Within DFT-r2SCAN, BaMn$_2$NP in Cmcm, orthorhombic (remark: not the ground state; doubtful: it relaxed to a cell whose proportions differ from the given one's by over 8%) is found to have an electronic density of states near the Fermi level (within about 0.2 eV) of 0.555 states/eV per atom, a spin polarization near the Fermi level of -41.96 % and a maximum site-projected spin moment of 4.227 Bohr magnetons. Within MS1, HfTa$_2$Pt$_2$S$_{10}$ in C2/m, monoclinic (at a pressure of 4.5 GPa) is found to have an electronic density of states near the Fermi level (within about 0.4 eV) of 0.272 states/eV per atom. WRh in Amm2, orthorhombic was studied in DFT-HSE06, where its theoretical energy band gap equals 0.00 eV. As measured, WRh (phase not stated) has a band gap of 0 eV (a metal, no gap). Within MACE-MPA-0 (machine-learned potential), Au4Ag4Pb in I4/mmm is found to have a formation energy of -0.01 eV per atom. Nb$_6$GaSn in Pm$\bar{3}$, cubic (same cell size and shape as Nb$_6$GaGe) was studied in DFT-HSE06, where its theoretical energy band gap equals 0.00 eV. Within GLLB-SC, Pb$_3$Te$_2$Br$_2$ in C2/m, monoclinic ((001) biaxial strain, ε = +1.5%) is found to have a theoretical energy band gap of 2.07 eV. Ca3WO6 in P21/c (+1.5% biaxial strain in the (100) plane) was studied in GLLB-SC, where its theoretical energy band gap equals 5.60 eV. In experiments on unstrained Ca3WO6 (P21/c), the band gap is 3.6 eV (powder, diffuse reflectance). rutile tin(IV) oxide in P4$_2$/mnm, tetragonal was studied in DFT-r2SCAN (remark: doubtful: two programs disagree under PBEsol), where its theoretical energy band gap equals 1.73 eV. As measured, it has a band gap of 3.6 eV (bulk). Within DFT-PBEsol, ScRh$_4$In$_3$ in Pmmm, orthorhombic (uniaxial strain ∥ [010]: +1.5%) is found to have an electronic density of states near the Fermi level (within about 0.2 eV) of 0.296 states/eV per atom, an E$_{strained}$ − E$_{unstrained}$ of 1.588 meV/atom and a tension-positive uniaxial stress of 2.278 GPa. Ti2TaV3C4 in P-3m1 (at 8 GPa) was studied in HISS (remark: doubtful: the cell isn't fully relaxed), where its electronic density of states near the Fermi level (within about 0.2 eV) equals 0.291 states/eV per atom, its spin polarization near the Fermi level equals 17.84 % and its maximum site-projected spin moment equals 1.237 Bohr magnetons. HfZrV$_6$Ge$_4$ in Amm2, orthorhombic (+2.4% biaxial strain parallel to (001), zero out-of-plane strain) was studied in HISS, where its theoretical energy band gap equals 0.00 eV. tungsten diarsenide (WAs$_2$) in C2/m, monoclinic ((100) biaxial strain, ε = +1.2%) was studied in DFT-r2SCAN, where its atomic volume equals 17.3 Å³ per atom. WMo$_4$Si$_3$ in I4/mcm, tetragonal (applied [100]–[001] shear of +2.25%) was studied in DFT (LDA), where its electronic density of states near the Fermi level (within about 0.4 eV) equals 0.638 states/eV per atom, its E$_{strained}$ − E$_{unstrained}$ equals 2.455 meV/atom and its shear stress equals 2.514 GPa. Ta$_2$VN$_3$ in P$\bar{6}$, hexagonal was studied in PET-OMat-S (machine-learned potential), where its G$_{VRH}$ equals 149.0 GPa, its Hill Young's modulus E$_H$ equals 379.9 GPa, its c$_{11}$ equals 461.6 GPa, its c$_{12}$ equals 213.1 GPa, its c$_{13}$ equals 149.0 GPa and its c$_{33}$ equals 583.5 GPa. C$_6$Cl$_2$N$_2$S$_4$ in P2$_1$/c, monoclinic (+2.4% biaxial strain parallel to (001), zero out-of-plane strain) was studied in HSE06+D3, where its theoretical energy band gap equals 1.57 eV. CsKUBr$_6$ in F$\bar{4}$3m, cubic was studied in LDA+U (remark: doubtful), where its electronic density of states near the Fermi level (within about 0.2 eV) equals 0.909 states/eV per atom and its spin polarization near the Fermi level equals 100 %.